Crystal  Space group  Case  measured  Method  Calculated band gap Eg [eV]
Ga4Sb3P  P-43m  -0.5% biaxial strain in the (001) plane  -  GGA-PBEsol  0.00
GeScSb3S7  P3m1  -  -  B3LYP  1.60
ordered Rb0.5Li0.5S  P3m1  -  -  GW (G₀W₀@PBE)  3.10
ordered Ge0.25Si0.75  P2_1/m  -  -  HSE  0.88
PbSi14Sn  P-42m  using the SnGeSi14 cell parameters  -  HSE  0.35
zinc-blende aluminium phosphide  -  +1.6% (001) biaxial strain  unstrained AlP (F-43m): band gap 2.5 eV  HSE  2.18
SSeW  -  ultrathin sheet  -  HSE06@PBE  2.39
CrMoO6  P42_12  -  -  GGA-PBEsol  0.00
ordered In0.5Ga0.5Se  P6_3mc  -1% (0001) biaxial strain  -  RPBE+D3(BJ)  0.73
N4Si2Zr  R3m  using the GeSi2N4 cell parameters  -  HSE06@PBE  3.30
ordered In0.25Ga0.75Se0.75S0.25  P3m1  under 4 GPa pressure  -  HSE06@PBE  1.34
calcium fluoride  Fm-3m  under uniaxial strain of +1% in the [001] direction  unstrained CaF2 (Fm-3m): band gap 12.0 eV  revPBE+D3(BJ)  7.29
AuNa2P  Cmcm  [001] axis strained by +1%, remaining dimensions unchanged  -  GGA-PBE  0.34
ordered Mg0.5Cd1.5CuO3  P3m1  -  -  GGA-PBEsol  0.00
C3Ge4Sn  P3m1  +1.5% (0001) biaxial strain  -  rev-vdW-DF2  0.00
wurtzite magnesium selenide  -  -  MgSe (zinc blende, F-43m): band gap 4.05 eV (300 K)  HSE06@PBE  3.56
ordered SnSSe0.5Te0.5  P3m1  +2% (0001) biaxial strain  -  r²SCAN+rVV10  0.00
Br3FMg2  -  ultrathin sheet  -  PBE0@PBE  4.43
Ba2O6PbRu  P4/mmm  -  -  vdW-DF-C09  0.00
Hg3SeTe2  C2221  -  -  DFT-LDA  0.00
cubic perovskite STO  -  under uniaxial strain of +1% in the [001] direction  unstrained SrTiO3 (cubic perovskite, Pm-3m): band gap 3.25 eV  DFT-LDA  1.69
Hf2P3I3  Pm  -1% biaxial strain in the (001) plane  -  rev-vdW-DF2  0.29
MoNb2O8Zr  Pmm2  -  -  r²SCAN+rVV10  0.00
lead scandium antimonate  Amm2  -  -  RPBE  0.42
ordered In0.5Sc0.25Al0.25N  R3m  -  -  DFT-LDA  1.42
yttrium tantalate  Pbcn  -  YTaO4 (P2/c): optical gap 5.1 eV (at an unstated temperature, from absorption and luminescence, on a powder)  PBE0@PBE  5.90
LaNaO6Zr2  Imm2  under uniaxial strain of +1% in the [010] direction  -  HSE06@PBE  5.71
zirconium dioxide  P4_2/mnm  using the TiO2 cell parameters  unstrained ZrO2 (phase not stated): band gap 5.8 eV  HSE  5.64
ordered TaAs0.5P0.5  P-6m2  P-6m2-ordered, unlike-pair fraction 25%  -  GGA-PBE  0.00
MgZnSe2  R3m  -  -  HSE06@PBE  2.64
ordered SnS0.25Se0.75  Pm  using the Ge4SSe3 cell parameters  unstrained SnS0.25Se0.75 (alloy, Pnma): band gap 0.99 eV (77 K)  rVV10  0.00
ordered Zr0.5Ti0.5SnS4  P2/m  +0.8% (001) biaxial strain  -  DFT-LDA  0.00